DFT results

When CsRbPdH4 (P-4n2) is calculated with optB86b-vdW, the volume is 22.1 Å³ per atom.
When BeAg2SnS4 (I-42m) is calculated with MS1, the volume is 21.3 Å³ per atom.
When ordered Pd4Te0.5S0.5 (P-4) (-1.6% (001) biaxial strain) is calculated with r2SCAN, the volume is 15.9 Å³ per atom.
We ran HSE06 on WAu3 (Pmmm) and found that its volume is 16.9 Å³ per atom.
We ran PBEsol on TaHfSi (Fmmm) and found that its volume is 16.8 Å³ per atom.
We ran GFN1-xTB (tight binding) on rhombohedral WS2 (remark: doubtful: it relaxed to a cell whose proportions differ from the given one's by over 8%) and found that its volume is 16.9 Å³ per atom. In experiments on it, the volume is 17.74 Å³/atom (diffraction).
When BaAu3Ga2 (P6/mmm) is calculated with AM05, the volume is 21.1 Å³ per atom.
When Li2HfZn3 (P4/mmm) is calculated with PET-OMAD-S (machine-learned potential), the volume is 15.0 Å³ per atom.
We ran mBEEF on Ca2Sn2AsP (P4mm) and found that its volume is 26.7 Å³ per atom.
When Ga2Al2PBi3 (P3m1) is calculated with PBEsol, the volume is 28.6 Å³ per atom.
We ran r2SCAN+rVV10 on Pb4SSe2Te (R3m) and found that its volume is 29.4 Å³ per atom.
We ran r2SCAN-L on TiNb5 (C2/m) and found that its volume is 18.0 Å³ per atom.
We ran PBEsol on AlHf4N4 (I4/m) and found that its volume is 12.1 Å³ per atom.
We ran r2SCAN+D3(BJ) on In2Si2O7 (P2_1/c) and found that its volume is 11.8 Å³ per atom. Measurements on In2Si2O7 (C2/m) find a volume of 11.89 Å³/atom (300 K, diffraction).
When LaHf2Cd3In6 (C2/m) is calculated with SOGGA, the volume is 22.0 Å³ per atom.
We ran AM05 on V3Mo2 (R-3m) (at 3 GPa) and found that its volume is 13.6 Å³ per atom.